Simulation summary

Task: estimate the DFT (PBE) result for niobium diarsenide(010) [C2/m, #12] (6.8 Å thick).
Answer: surface energy 1.5 J/m2

Task: estimate the mBJ result for V substituting for W in Sr2NiWO6 [I4/m] (1 in 4).
Answer: net spin moment of the cell 7 μB and largest spin moment on one atom 1.670 μB

Task: estimate the PBE0 result for SnSi<sub>4</sub>C<sub>5</sub> [Cm, #8].
Answer: computed band gap 2.3 eV

Q: What does PET-OMat-S+D3(BJ) (machine-learned potential) give for P substituting for Se in MoSSe [P-6m2] (1 in 8)?
A: The substitution energy is 1.0 eV.

Task: estimate the DFT (PBEsol) result for the (010) surface of Y2ScGaN4 [Cm] (4.9 Å film).
Answer: work function 3.8 eV

Q: What does PET-OMat-S (machine-learned potential) give for Al [Fm-3m]?
A: The volume is 16 Å³/atom.
Experimentally, Al (Fm-3m) has a volume of 16.41 Å³/atom (diffraction).

Q: What does DFT (PBEsol) give for B20 cobalt monosilicide(001) (8.9 Å thick) (remark: doubtful: it includes the strain energy of another functional's geometry)?
A: The surface energy is 2.3 J/m2.

Task: estimate the DFT-LDA result for a sheet of 4H-SnS2 [P63mc] (2 layers).
Answer: computed smallest direct gap 1.616 eV
In the lab, bulk SnS2 (CdI2 type (C6), P-3m1) shows a smallest direct gap of 2.88 eV (direct transition, optical absorption).

Task: estimate the PET-OMat-S (machine-learned potential) result for Fe4SbAs3S4 [P1].
Answer: volume 15 Å³/atom

Task: estimate the SevenNet-l3i5 (machine-learned potential) result for Ta2NbCo3Ge2Si [Amm2].
Answer: energy of formation -0.5 eV/atom

Task: estimate the DFT (PBE) result for beta-silicon nitride(0001) (5.8 Å thick).
Answer: ionization energy 6.2 eV

Task: estimate the DFT-LDA result for the (111) surface of L12 Ni3Fe [Pm-3m] (8.0 Å film).
Answer: surface energy 2.6 J/m2

Task: estimate the DFT (PBEsol) result for iron diantimonide(010) [Pnnm, #58] (6.4 Å thick) (remark: doubtful).
Answer: surface energy 1.2 J/m2

Q: What does DFT (PBE) give for GeSn<sub>3</sub>O<sub>8</sub> [P3, #143]?
A: The density is 3.364 g/cm³, the mean distance to the nearest neighbour is 1.868 Å, the lattice constant a is 5.599 Å, the lattice constant c is 10.12 Å and the mean distance from Sn to its 4 nearest neighbours is 1.958 Å.

Task: estimate the DFT (PBE) result for the point defect Au<sub>Ni</sub> in titanium nickel tin [I-4m2, #119] (1-in-8 doping, with +0.75% equibiaxial strain parallel to (001)).
Answer: substitution energy 0.8 eV

Task: estimate the PBE0@PBE result for BaLaGaO<sub>4</sub>(100) [I4mm, #107] (6.0 Å thick).
Answer: ionization energy 5.4 eV